DFT results

| formula | symmetry | functional | computed energy band gap [eV] | experiment |
|---|---|---|---|---|
| ordered Cd0.25Zn0.75O | R3m | r²SCAN0 | 2.6 | Cd0.25Zn0.75O (alloy, P63mc): band gap = 2.46 eV (film, near-band-edge luminescence) |